According to HSE, Pb4SSe2Te (space group P2/m, #10) (ε_biax = +1.6% in the (001) plane) has a calculated E_g (direct) of 0.639 eV.
At the GGA-PBEsol level, MgBeGe2P4 (space group I-4) (+2% biaxial strain in the (110) plane) shows a calculated E_g (direct) of 1.017 eV.
At the HSE06+D3(BJ) level, Mo3S2SeTe3 (space group Cm, #8) (pressure: 2 GPa) shows a calculated E_g (direct) of 1.538 eV.
According to HISS, Pb2CdS3 (space group Immm) has a calculated E_g (direct) of 2.003 eV.
According to PBEsol+D3, RbKCaSnO4 (space group P2/m) (+1.5% biaxial strain in the (001) plane) has a calculated E_g (direct) of 2.035 eV.
At the TASK level, hexagonal Mg3BN3 (ε_biax = +1.6% in the (10-10) plane) shows a calculated E_g (direct) of 2.950 eV.
As measured, In2O3 (Ia-3) has an optical gap of 3.7 eV (roughly, the onset of strong absorption, above a weak onset, at an unstated temperature). According to PBE0, In2O3 (space group C2/m) has a calculated E_g (direct) of 2.937 eV.
According to DD-PBE0, ordered Mg0.5Cd0.5O (space group R-3m, #166) (ε_biax = +1% in the (0001) plane) has a calculated E_g (direct) of 3.681 eV.
At the HSE level, CsTlIn2Cl4 (space group P2/m) shows a calculated E_g (direct) of 3.162 eV.
At the LAK level, BaScTe2F (space group P4/mmm, #123) shows a calculated E_g (direct) of 0.586 eV.
At the HSE level, Li2GeMoN4 (space group I-4, #82) (+2% biaxial (001) strain at constant perpendicular cell length) shows a calculated E_g (direct) of 2.855 eV, an E_strain of 5.057 meV per atom and a mean in-plane stress σ_∥ (positive = tensile) of 3.287 GPa.
According to r2SCANh+SOC, RbKSb2S4 (space group C2, #5) has a calculated E_g (direct) of 2.448 eV.
At the HSE level, BaMgO2 (space group P3121) shows a calculated E_g (direct) of 4.937 eV.
In the lab, Al0.5In0.5N (alloy, wurtzite, P63mc) shows an optical gap of 2.56 eV (film, sputtered on sapphire, degenerate n-type 10^20-10^21 cm-3, Burstein-Moss shifted). According to HSE, InAlN2 (space group I-42d) (-1.5% uniaxial strain along [001], other dimensions held) has a calculated E_g (direct) of 2.601 eV.
According to rVV10, BiSb3S4Te2 (space group Cm, #8) (ε = +2% along [010], all other strain components zero) has a calculated E_g (direct) of 0.557 eV.
According to r2SCAN+D3(BJ), KNaTiF6 (space group P312, #149) (+3% biaxial (10-10) strain at constant perpendicular cell length) has a calculated E_g (direct) of 5.611 eV.